Ni3Ge [P63/mmc] | GGA-PBEsol | resistivity at 300 K: 12 μΩ cm
MoPt2 [Immm], -2% uniaxial strain along [010] | r²SCAN | volume: 15 Å³ per atom [measured: unstrained MoPt2 (Immm): volume 14.77 Å³/atom (diffraction)]
MgC2 (magnesium carbide) [#191], on the lattice of MgB2 | optB88-vdW | density of states within about 0.2 eV of the Fermi level: 0.442 states/eV per atom | mean Fermi velocity: 7.252 10⁵ m/s
FrKI2 (francium potassium iodide) [#166], +3% biaxial strain in the (0001) plane, other dimensions held | HSE | calculated smallest direct gap: 4.452 eV